LiScF4 (I41/a); DFT-HSE06; theoretical smallest direct band-gap energy Eg,dir 8.89 eV
monoclinic Mg2HgTe3 (Cc); DFT-r2SCAN; theoretical smallest direct band-gap energy Eg,dir 1.69 eV
olivine-type Mg2SiS4 (Pnma); DFT-HSE06; theoretical smallest direct band-gap energy Eg,dir 4.03 eV
Sr4SbI5 (C2/m); DFT-HSE06; theoretical smallest direct band-gap energy Eg,dir 2.20 eV
monoclinic Tl3IrCl6 (P21/c); DFT-HSE06; theoretical smallest direct band-gap energy Eg,dir 2.72 eV
triclinic Cu2ZnSnTe2Se2 (P1); DFT-HSE06; theoretical smallest direct band-gap energy Eg,dir 0.76 eV
tetragonal BeAl2S4 (I-42m); DFT-HSE06; theoretical smallest direct band-gap energy Eg,dir 4.00 eV
garnet-type Sr3Tm2Ge3O12; DFT-HSE06 (remark: 4f levels left out); theoretical smallest direct band-gap energy Eg,dir 5.08 eV; theoretical Eg (with SOC) 5.08 eV
tetragonal ErZnAsO (P4/nmm); DFT-HSE06 (remark: 4f levels left out); theoretical smallest direct band-gap energy Eg,dir 1.75 eV
BaZrTe3 (Pnma); DFT-HSE06; theoretical smallest direct band-gap energy Eg,dir 0.29 eV; theoretical Eg (with SOC) 0.16 eV
AgAuF4 (I4/mcm); PBE0; theoretical smallest direct band-gap energy Eg,dir 4.30 eV; ρ_calc 6.69 g cm⁻³; decomposition energy ΔEd (compound minus competing phases) -109 meV atom⁻¹
ReAlSi (P4/nmm); DFT-r2SCAN; theoretical smallest direct band-gap energy Eg,dir 1.31 eV
ZnSb2O6 (P42/mnm); DFT-HSE06; theoretical smallest direct band-gap energy Eg,dir 2.77 eV; vs experiment: band gap 3.35 eV (powder, UV-vis diffuse reflectance)
InSiS3 (P-31m); DFT-HSE06; theoretical smallest direct band-gap energy Eg,dir 2.91 eV; theoretical Eg (with SOC) 2.23 eV
orthorhombic Ba2ZnSb2 (Ibam); DFT-HSE06; theoretical smallest direct band-gap energy Eg,dir 1.02 eV
orthorhombic InGaP2S8 (P222); r2SCAN+rVV10; theoretical smallest direct band-gap energy Eg,dir 2.84 eV
tetragonal palladium(II) oxychloride (I41/amd); DFT-HSE06; theoretical smallest direct band-gap energy Eg,dir 2.74 eV; ρ_calc 4.93 g cm⁻³; decomposition energy ΔEd (compound minus competing phases) 8 meV atom⁻¹
In3AsP2 (Cc); DFT-HSE06; theoretical smallest direct band-gap energy Eg,dir 1.07 eV
rhombohedral La3ScO6 (R-3); DFT-HSE06; theoretical smallest direct band-gap energy Eg,dir 5.63 eV; ρ_calc 5.64 g cm⁻³; decomposition energy ΔEd (compound minus competing phases) 32 meV atom⁻¹
hexagonal BaTiSi3O9 (P-6c2); DFT-HSE06; theoretical smallest direct band-gap energy Eg,dir 5.06 eV; theoretical Eg (with SOC) 5.04 eV
rhombohedral Mg2GaCr3S8 (R-3m); DFT-HSE06; theoretical smallest direct band-gap energy Eg,dir 2.38 eV
orthorhombic K2LiGaAs2 (Cmce); DFT-HSE06; theoretical smallest direct band-gap energy Eg,dir 1.58 eV
orthorhombic barium metaniobate (Pmma); r2SCANh; theoretical smallest direct band-gap energy Eg,dir 3.77 eV; theoretical Eg (with SOC) 3.15 eV; ρ_calc 5.52 g cm⁻³; decomposition energy ΔEd (compound minus competing phases) 36 meV atom⁻¹; vs experiment: BaNb2O6 (C2221): band gap 3.77 eV (powder, diffuse reflectance), band gap 3.84 eV (powder, diffuse reflectance); BaNb2O6 (orthorhombic): density 5.44 g/cm³ (298 K)
monoclinic YWN3 (C2/c); DFT-HSE06; theoretical smallest direct band-gap energy Eg,dir 3.54 eV
TlBiO3 (R3c); r2SCANh; theoretical smallest direct band-gap energy Eg,dir 2.86 eV; theoretical Eg (with SOC) 2.72 eV; ρ_calc 9.90 g cm⁻³; decomposition energy ΔEd (compound minus competing phases) 33 meV atom⁻¹
chalcopyrite-type zinc silicon phosphide; r2SCAN+rVV10; theoretical smallest direct band-gap energy Eg,dir 1.50 eV; vs experiment: smallest direct gap 2.96 eV (300 K, electroreflectance)
K2WO4 (C2/m); DFT-HSE06; theoretical smallest direct band-gap energy Eg,dir 6.48 eV
tetragonal Sr4As2O (I4/mmm); DFT-HSE06; theoretical smallest direct band-gap energy Eg,dir 1.91 eV; theoretical Eg (with SOC) 1.76 eV; ρ_calc 4.46 g cm⁻³; decomposition energy ΔEd (compound minus competing phases) -39 meV atom⁻¹
EuGd2Te4 (P2/m); DFT-HSE06; theoretical smallest direct band-gap energy Eg,dir 0.70 eV
orthorhombic zinc titanium nitride (Pna21); r2SCANh; theoretical smallest direct band-gap energy Eg,dir 3.83 eV; ρ_calc 4.92 g cm⁻³; decomposition energy ΔEd (compound minus competing phases) -70 meV atom⁻¹
tetragonal Na2LaYF8 (I-4); DFT-HSE06; theoretical smallest direct band-gap energy Eg,dir 9.26 eV; ρ_calc 4.05 g cm⁻³; decomposition energy ΔEd (compound minus competing phases) 2 meV atom⁻¹
trigonal Ga2ZrF6 (P-3m1); HSE06+D3; theoretical smallest direct band-gap energy Eg,dir 3.74 eV; ρ_calc 3.30 g cm⁻³; decomposition energy ΔEd (compound minus competing phases) 151 meV atom⁻¹